First-principles data

[PBE+D3(BJ)] YTaS6 [#6]: cell volume per atom = 20 Å^3/atom
[DFT (PBE)] ordered BaZr0.5Ti0.5O3 [#225]: cell volume per atom = 14 Å^3/atom
[PBE+U] HoBi [Fm-3m]: cell volume per atom = 33 Å^3/atom; vs measured: volume = 30.20 Å³/atom (diffraction)
[r2SCAN+rVV10] PbNbO3 [#221]: cell volume per atom = 13 Å^3/atom
[PET-OMat-S (machine-learned potential)] ordered In0.5Ga0.5N [#115]: cell volume per atom = 14 Å^3/atom
[r2SCAN meta-GGA] ordered Rb0.5K0.5Ba3 [#187]: cell volume per atom = 71 Å^3/atom
[PET-OMAD-S (machine-learned potential)] HfGeTe4 [#36]: cell volume per atom = 28 Å^3/atom; vs measured: volume = 29.03 Å³/atom (290 K, diffraction)
[r2SCAN+rVV10] α-V2O5: cell volume per atom = 12 Å^3/atom; vs measured: volume = 12.80 Å³/atom (292 K, diffraction)
[PET-MAD-S 1.6 (machine-learned potential)] PtIn2Zn [#123]: cell volume per atom = 18 Å^3/atom
[DFT (PBEsol)] GaYAlN3 [#12]: cell volume per atom = 11 Å^3/atom
[PET-OMAD-S (machine-learned potential)] ordered In0.5Ga0.5As0.5P0.5 [#24]: cell volume per atom = 24 Å^3/atom
[PET-MAD-S 1.6 (machine-learned potential)] ordered NaAuTe0.5Se0.5 [#99]: cell volume per atom = 24 Å^3/atom
[DFT (PBE)] 9R-ZnS [#160]: cell volume per atom = 20 Å^3/atom; vs measured: ZnS (4-layer polytype, P63mc): volume = 19.81 Å³/atom (diffraction)
[r2SCAN meta-GGA] Ge3CSi4O16 [#5]: cell volume per atom = 13 Å^3/atom
[MACE-MPA-0 (machine-learned potential)] Ti2CN [#166]: cell volume per atom = 10 Å^3/atom
[PET-OMAD-S (machine-learned potential)] B1 GaAs: cell volume per atom = 19 Å^3/atom; vs measured: GaAs (F-43m): volume = 22.59 Å³/atom (diffraction)
[PBE+D3(BJ)] Mg2SnBr6 [#12]: cell volume per atom = 29 Å^3/atom
[non-SCC DFTB (tight binding)] SiO2 [#4]: cell volume per atom = 14 Å^3/atom; vs measured: SiO2 (P3221): volume = 12.56 Å³/atom (298 K, diffraction)
[DFT (PBEsol)] V3BiSb [#166]: cell volume per atom = 18 Å^3/atom
[MACE-MPA-0 (machine-learned potential)] Hg2STe [R3m]: cell volume per atom = 32 Å^3/atom
[DFT (PBE)] Pb3SSeTe [#44]: cell volume per atom = 31 Å^3/atom
[DFT (PBE)] ordered MgGe0.5Si0.5N2 [#7]: cell volume per atom = 11 Å^3/atom
[MACE-MPA-0 (machine-learned potential)] hexagonal Pd2Ge [#189]: cell volume per atom = 15 Å^3/atom
[DFT (PBE)] MgZnSi2N4 [P2/m]: cell volume per atom = 9 Å^3/atom
[DFT (PBE)] ordered SnS0.5Se0.5 [#166]: cell volume per atom = 26 Å^3/atom
[SevenNet-0 (machine-learned potential)] PbSn3O8 [#65]: cell volume per atom = 13 Å^3/atom
[DFT (PBEsol)] WGeSi [I4mm]: cell volume per atom = 14 Å^3/atom
[SevenNet-0 (machine-learned potential)] Pt3NiSi4 [#11]: cell volume per atom = 15 Å^3/atom
[PET-OMAD-S (machine-learned potential)] Ca3Hg3As2P [#189]: cell volume per atom = 23 Å^3/atom
[MACE-MPA-0+D3(BJ) (machine-learned potential)] MoSeTe [#186]: cell volume per atom = 22 Å^3/atom
[DFT (PBE)] InGaS3 [#161]: cell volume per atom = 21 Å^3/atom
[DFT (PBE)] La2NiPd3Zn3Ge3 [#156]: cell volume per atom = 19 Å^3/atom